DFT results

InAuMg [F-43m] by hybrid DFT (HSE06) (remark: doubtful: it includes the strain energy of another functional's geometry) → formation energy per atom -0.41 eV per atom
CuAlGe2O6 [R3], at 8 GPa by PET-OMat-S (machine-learned potential) → wavenumber of the lowest-lying optical phonon at the Brillouin zone centre (negative if imaginary) 122.1 cm⁻¹
Mg2PdIr [Fm-3m] by hybrid DFT (HSE06) (remark: doubtful: it includes the strain energy of another functional's geometry) → formation energy per atom -0.61 eV per atom
AlGa3P3Sb [R3m] by DFT-PBEsol → bulk modulus B 72 GPa
2H-CuYO2 [P63/mmc], shear strain of +1.2% between the [11-20] and [1-100] directions by DD-r2SCANH+SOC → theoretical Eg 4.53 eV; vs expt.: unstrained CuYO2 (phase not stated): optical gap 3.5 eV
CuNaC2 [P4/mmm], under biaxial strain of -2% in the (110) plane by vdW-DF-cx → strain energy 11.44 meV/atom, mean in-plane normal stress in the tension-positive convention -5.481 GPa
Mg6Ti2NbPb3 [C2/m] by DFT (r2SCAN) → atomic volume 20.5 Å³ per atom
AuAg3Se2 [R32], uniaxial [11-20] strain of +2%, laterally clamped by r2SCAN+SOC → strain energy 1.785 meV/atom, σ (uniaxial, tension positive) 1.273 GPa
MoSi4C5 [P3m1] by GFN1-xTB (tight binding) (remark: without LO-TO splitting) → ω_max(Γ) 768 cm⁻¹
tetragonal diiron boride [I4/mcm], 8 GPa by MACE-MPA-0 (machine-learned potential) → atomic volume 8.7 Å³ per atom; vs expt.: Fe2B (I4/mcm) at ambient pressure: volume 9.24 Å³/atom (diffraction)
PdTiGe [P63/mmc] by DFT (LDA) → atomic volume 14.7 Å³ per atom; vs expt.: PdTiGe (P-62m): volume 15.52 Å³/atom (293 K, diffraction)
Co3CrTa2 [R-3m] by DFT-PBEsol → Debye temperature ΘD from the average sound velocity 462.4 K